With QSGW, we obtain for Al2Hf2O7 (C2/m, monoclinic) a theoretical smallest direct gap of 6.635 eV.

With PBEsol, we obtain for Fe5Co2Ni (I4/mmm, tetragonal) ((001) plane strained biaxially by +2%, remaining dimensions unchanged) a net magnetic moment of 2.18 μB/atom.

With r2SCAN, we obtain for ScBiSb2S3Te3 (Pm) a median energy of the optical transitions of 2.746 eV.

With MACE-MPA-0 (machine-learned potential), we obtain for ScTaN2O (P4mm, tetragonal) (at 10 gigapascals) a volume of 12.9 Å³/atom.

Calculations on Fe6InGe (P4/mmm, tetragonal) (cell parameters taken from Fe6AlGe) with PBEsol yield a net magnetic moment of 1.65 μB/atom.

With PBEsol+DMFT, we obtain for Fe2Pd2Ni5 (C2/m, monoclinic) ((010) plane strained biaxially by +3%, remaining dimensions unchanged) a largest lasting moment of a d shell in the paramagnet of 2.727 μB and a largest instantaneous moment of a d shell of 2.890 μB.

Calculations on ZrPdAuIn (F-43m, cubic) with r2SCAN yield an elastic constant C44 of 63.03 GPa and a Poisson's ratio (Hill average) of 0.409.

Calculations on Au2AgCu2Ga2 (C2/m, monoclinic) with PET-OMAD-S (machine-learned potential) (remark: without LO-TO splitting) yield a highest zone-center phonon frequency of 187 cm-1.

Calculations on AgNbO3 (R-3, rhombohedral) with HSE06 yield a theoretical band gap of 3.87 eV. Experiment gives AgNbO3 (phase not stated) a band gap of 2.86 eV.

Calculations on AgBiSiSe4 (P1, triclinic) with r2SCAN yield an energy relative to the I-4 order of -5.311 meV/atom.

Calculations on MnFe3PtNi (Pmm2) with PBEsol+DMFT yield a largest lasting moment of a d shell in the paramagnet of 2.054 μB and a largest instantaneous moment of a d shell of 2.614 μB.

Calculations on RbTaBr6 (R-3m, rhombohedral) (cell parameters taken from RbTaCl6) with r2SCAN yield a hole mass (harmonic mean over directions) of 0.999 m_e.

Calculations on UCoSb (F-43m) with BEEF-vdW (remark: doubtful) yield a density of states within about 0.2 eV of the Fermi level of 2.032 states/eV per atom, a mean Fermi velocity of 0.567 10⁵ m/s, a spin polarisation near the Fermi level of 99.07 %, a shear modulus (Hill average) of 44.13 GPa, a Young's modulus (Hill average) of 115.5 GPa and an elastic constant C11 of 206.3 GPa.

Calculations on Cr2B (Fddd) (+3% uniaxial strain along [100]) with PET-MAD-S 1.6 (machine-learned potential) yield a volume of 9.4 Å³/atom. When unstrained Cr2B (I4/mcm) is measured, the volume is 9.67 Å³/atom (diffraction).

With PBEsol, we obtain for Cd3HgS2Se2 (R3m) (+0.8% biaxial strain in the (11-20) plane) an energy relative to the unstrained cell of 0.724 meV/atom and a mean in-plane stress, positive in tension of 0.659 GPa.

Calculations on a 2D sheet of BiSbTe3 (uniaxial strain of +2% parallel to the shortest primitive vector) with PBEsol yield an ionization energy of 5.16 eV.

With PBEsol, we obtain for Ni3Cu3Ga2 (Pmmm, orthorhombic) (biaxially strained by +3% in the (010) plane) a density of states within about 0.2 eV of the Fermi level of 0.314 states/eV per atom, an energy relative to the unstrained cell of 11.61 meV/atom and a mean in-plane stress, positive in tension of 5.010 GPa.

Calculations on IrPbTe4 (P2/m, monoclinic) with HSE06 yield a theoretical band gap of 0.00 eV.

Calculations on Sr4CaHg (P4/mmm, tetragonal) with PBEsol yield a theoretical band gap of 0.00 eV.

Calculations on NaTlZn2P2 (P-3m1, trigonal) with PBEsol (remark: doubtful) yield a static dielectric constant of 23.7.

With LAK, we obtain for Ca3Cu2O4Cl2 (I4/mmm, tetragonal) ((100) plane strained biaxially by +2%, remaining dimensions unchanged) a density of states within about 0.4 eV of the Fermi level of 0.146 states/eV per atom.

With r2SCAN, we obtain for NiV2MoO6 (R3, rhombohedral) (remark: not the ground state) a density of states within about 0.2 eV of the Fermi level of 0.368 states/eV per atom, a spin polarisation near the Fermi level of 37.51 % and a largest spin moment on one atom of 1.583 μB.

Calculations on CdMoIr2 (P4/mmm, tetragonal) with PBEsol yield a density of states within about 0.2 eV of the Fermi level of 0.548 states/eV per atom, a mean Fermi velocity of 6.109 10⁵ m/s, a shear modulus (Hill average) of 114.6 GPa, a Young's modulus (Hill average) of 296.1 GPa, an elastic constant C11 of 457.0 GPa and an elastic constant C12 of 101.1 GPa.

With HSE12s, we obtain for LaCdIn2Al4 (P4/mmm, tetragonal) (-1.5% uniaxial deformation along [110]) a density of states within about 0.2 eV of the Fermi level of 0.304 states/eV per atom.

With PBEsol, we obtain for Ta12RhAuSb2 (Pmm2) (+1.6% biaxial strain in the (001) plane) a theoretical band gap of 0.00 eV.

With r2SCAN+D3(BJ), we obtain for PbH3F (Pnma, orthorhombic) a theoretical smallest direct gap of 4.682 eV.

With HSE12s, we obtain for Cs2CdAsH (P21/m, monoclinic) a theoretical smallest direct gap of 2.095 eV and a median energy of the optical transitions of 4.244 eV.

With PET-MAD-S 1.6 (machine-learned potential), we obtain for Nb3Ta2W3 (Immm) (remark: without LO-TO splitting) a highest zone-center phonon frequency of 193 cm-1.

With WC, we obtain for SrPtP6 (C2/m) a formation energy of -0.48 eV/atom.

With PBEsol+SOC, we obtain for Fe2Si (P-3m1, trigonal) (biaxially strained by -1% in the (0001) plane) a density of states within about 0.2 eV of the Fermi level of 0.578 states/eV per atom, a largest spin moment on one atom of 2.505 μB and a largest orbital moment on one atom, in size of 0.044 μB.

Calculations on InGaPAs (Pmm2, orthorhombic) with LDA (remark: doubtful: the gap is so narrow that the bands may be inverted) yield a mean electron effective mass of 0.02 m_e.

Calculations on Ga2SeTe2 (Imm2, orthorhombic) with M06 yield a theoretical band gap of 2.58 eV. In the lab, Ga2SeTe2 (defect zincblende with ordered vacancy planes, F-43m) shows a band gap of 1.22 eV (optical transmission and reflectance).